compound	symmetry	case	method	remark	result	observed
B2 ZrRu	Pm-3m	-	r²SCAN	without LO-TO splitting	highest zone-center phonon 187 cm-1	-
wurtzite BeTe	P63mc	+0.75% biaxial strain in the (0001) plane	GFN1-xTB (tight binding)	-	energy relative to the unstrained cell 1.602 meV/atom; mean in-plane stress, positive in tension 1.578 GPa	-
BiSbSe₃	-	2D form, +1.5% biaxial strain in its plane	PBE0@PBE	doubtful	electron affinity 4.78 eV	-
ordered Sn₀.₅Ge₀.₅O₂	#109	-	r²SCAN	-	hole mass (harmonic mean over directions) 1.411 m_e	-
ordered Sn₀.₂Si₀.₈	#160	-	PBE	doubtful: so small a gap may close between the k-points	calculated band gap 0.03 eV	-
BaMoS₄	#88	-	PBEsol	-	hole mass (harmonic mean over directions) 1.077 m_e	-
MoTaN₂	#123	-	PBEsol+SOC	-	mean Fermi velocity 5.890 10⁵ m/s	-
CrNbC₂	#187	-	SCAN	-	density of states within about 0.2 eV of the Fermi level 0.584 states/eV per atom; mean Fermi velocity 3.058 10⁵ m/s	-
PdNb₂Te₆	-	2D form	LDA	-	calculated band gap 0.00 eV	-
rock-salt titanium carbide	-	-	PBEsol	-	density of states within about 0.2 eV of the Fermi level 0.149 states/eV per atom; shear modulus (Hill average) 188.3 GPa; Young's modulus (Hill average) 457.2 GPa; elastic constant C11 556.3 GPa; elastic constant C12 121.7 GPa; elastic constant C44 171.1 GPa	shear modulus = 186 GPa (face centered cubic), Young's modulus = 462 GPa (5% porosity), C11 = 500 GPa, C12 = 113 GPa (cubic, single crystal, 298 K), C44 = 178 GPa (single crystal, 298 K)
rock-salt ytterbium monoselenide	#225	-	HSE06	-	calculated smallest direct gap 1.374 eV	-
Ti₂PtAu	#123	-	PET-OMat-S (machine-learned potential)	-	formation energy -0.64 eV/atom	-
LaScIn₂O₆	#155	-	PBEsol	-	electron effective mass 0.51 m_e	-
Lu2CoAl8	P4/mmm	-	PBEsol	-	lattice constant a 4.138 Å; lattice constant c 10.94 Å; density 5.539 g/cm³; mean distance to the nearest neighbour 2.703 Å; shortest distance from Co to its first shell of neighbours 2.437 Å; longest distance from Co to its first shell of neighbours 2.437 Å	-
beta-lutetium pyrosilicate	-	+1.2% uniaxial strain along [100]	PBEsol	-	calculated band gap 4.55 eV	unstrained Lu2Si2O7 (C2/m): optical gap = 7.15 eV (10 K, exciton peak in synchrotron VUV luminescence excitation)
B₆N₅P	#155	-	rSCAN	-	electron effective mass 0.69 m_e	-